First-principles data

HSE06 hybrid DFT run on InAl2N3 (P3m1) finished: calculated smallest valence-to-conduction band gap at the same k-point = 2.211 eV
HSE06@PBE run on LaBiAl2O6 (P4/mmm) finished: calculated smallest valence-to-conduction band gap at the same k-point = 4.689 eV
MS2 run on ordered SrHf0.5Zr0.5O3 (P4/mmm), at 8 GPa finished: calculated smallest valence-to-conduction band gap at the same k-point = 4.151 eV
GGA-PBEsol run on MoS2, sheet, +1% uniaxial strain along a shortest lattice vector finished: calculated smallest valence-to-conduction band gap at the same k-point = 1.643 eV
GW (G₀W₀@PBE) run on ordered Ga0.25Sc0.75N (P-43m) finished: calculated smallest valence-to-conduction band gap at the same k-point = 3.012 eV
GGA-PBEsol run on silica (C2/c) finished: calculated smallest valence-to-conduction band gap at the same k-point = 5.592 eV; vs observed: SiO2 (P42/mnm): optical gap 8.75 eV (single crystal, 290 K, optical absorption threshold)
HSEsol run on TiGeO4 (P2_1/c), at the lattice parameters of SnGeO4 finished: calculated smallest valence-to-conduction band gap at the same k-point = 2.822 eV
PBE0@PBE run on rock-salt RbBr (Fm-3m), -1% biaxial strain in the (001) plane finished: calculated smallest valence-to-conduction band gap at the same k-point = 6.298 eV; vs observed: unstrained RbBr (Fm-3m): band gap 7.2 eV
HSE06 hybrid DFT run on ordered Sn1.5Ge1.5N4 (R-3m), (0001) in-plane biaxial strain of +2.25% finished: calculated smallest valence-to-conduction band gap at the same k-point = 1.853 eV
PBE0@PBE run on ordered W0.5Mo0.5S2 (P-6m2), -2.4% [11-20] uniaxial strain finished: calculated smallest valence-to-conduction band gap at the same k-point = 2.919 eV; vs observed: unstrained W0.5Mo0.5S2 (alloy, 2H, P63/mmc): smallest direct gap 1.94 eV (80 K, reflectance spectroscopy)
PBE0@PBE run on α-lithium gallate finished: calculated smallest valence-to-conduction band gap at the same k-point = 6.645 eV; vs observed: LiGaO2 (Pna21): band gap 5.2 eV
HSE06 hybrid DFT run on zinc blende aluminum phosphide (F-43m) finished: calculated smallest valence-to-conduction band gap at the same k-point = 4.022 eV; vs observed: smallest direct gap 3.6 eV (298 K, at zone centre)